Calculated properties

## Gd2S2Te (P-3m1)
r2SCAN results
lowest q = 0 optical phonon frequency ν_opt (minus sign if imaginary): 72.78 cm^-1

## Pd7Sn3 (#12)
PET-OMat-S (machine-learned potential) results
volume: 17 Å3/atom

## Cr2TiNbN4 (#10), spins 120° spiral
PBEsol results
density of states N(E) averaged over approximately EF ± 0.4 eV: 0.487 states/eV per atom
largest atomic spin magnetic moment: 2.024 Bohr magnetons
energy relative to the ferromagnetically initialized state: 34.93 meV per Cr atom

## PbAs (C2/m), -4.5% uniaxial strain along [001]
r²SCAN+rVV10 results
volume: 29 Å3/atom

## Ru2AgNiAl4 (#99)
PBEsol results
density of states N(E) averaged over approximately EF ± 0.2 eV: 0.501 states/eV per atom
VRH shear modulus G: 82.89 GPa
isotropic Young's modulus in the Voigt–Reuss–Hill (VRH) scheme: 212.8 GPa
elastic stiffness c11: 275.6 GPa
elastic stiffness c12: 113.5 GPa
elastic stiffness c13: 125.8 GPa

## Sr2As2O2S3 (#12)
MACE-MPA-0 (machine-learned potential) results
remark: without LO-TO splitting
highest-frequency Γ mode without LO–TO splitting: 703 cm^-1

## Ti5Mo4 (P-3m1), -1.2% biaxial strain in the (10-10) plane
EAM (force field) results
volume: 16 Å3/atom

## Nb6FeBi2 (#189)
MACE-MPA-0 (machine-learned potential) results
volume: 19 Å3/atom

## ordered Hf0.5Ti0.5Br3 (#162), +3% biaxial strain in the (11-20) plane
rev-vdW-DF2 results
density of states N(E) averaged over approximately EF ± 0.2 eV: 0.771 states/eV per atom
electron spin polarization in an energy window around EF: 83.19 %
mean in-plane stress (negative in compression): 1.289 GPa

## C4H4As8 (P21/c)
r²SCAN+D3(BJ) results
remark: doubtful
electron effective mass m*: 0.65 mₑ

## manganese monoboride (#141)
r²SCAN+rVV10 results
magnetic moment per atom: 1.1 μB/atom
observed: MnB (Pnma): saturation moment per atom = 0.93 μB (VSM)

## Sc2HfN3 (#164)
LAK results
calculated band-gap energy: 0.0 eV

## C40 CrSi2 (P6222), +0.75% biaxial strain in the (0001) plane
r2SCAN results
volume: 12 Å3/atom
observed: unstrained CrSi2 (P6422): volume = 12.02 Å³/atom (diffraction)

## Fe3PtPd2Ni2 (#38), +1% biaxial strain in the (010) plane
EV93 results
density of states N(E) averaged over approximately EF ± 0.2 eV: 0.754 states/eV per atom
electron spin polarization in an energy window around EF: -61.95 %
largest atomic spin magnetic moment: 3.079 Bohr magnetons

## TeSe2 (P41212)
rev-vdW-DF2 results
E_form: 0.1 eV atom⁻¹

## Nb8CuNi3Ag12 (#166)
PET-OMat-S (machine-learned potential) results
volume: 17 Å3/atom

## Hf3FeCo2 (P-3m1), +6.75% shear strain between [11-20] and [1-100]
PBEsol results
average nearest-neighbor distance ⟨dNN⟩: 2.618 Å
d_min(Hf–first shell): 2.611 Å
longest Hf–X distance (X = first-shell neighbor): 2.765 Å

## Pb2HgSeTe2 (#44)
AM05 results
remark: doubtful: it includes the strain energy of another functional's geometry
E_form: -0.3 eV atom⁻¹

## CrMoFe2As4 (Pm)
PBEsol results
volume: 14 Å3/atom

## C6H10INO2 (#2), at 8 GPa
LDA results
hole eff. mass (directional harmonic avg.): 1.950 mₑ

## IrAsF6 (#148)
SevenNet-0 (machine-learned potential) results
bulk modulus: 30 GPa

## VMnIrNi (#47)
PBEsol results
remark: doubtful
Debye temperature from elastic constants: 497.9 K

## C14H24Ge2 (#12)
rVV10 results
volume: 10 Å3/atom

## Mn2GeSe4 (#121)
PBEsol results
volume: 24 Å3/atom
observed: Mn2GeSe4 (Pnma): volume = 23.35 Å³/atom (diffraction)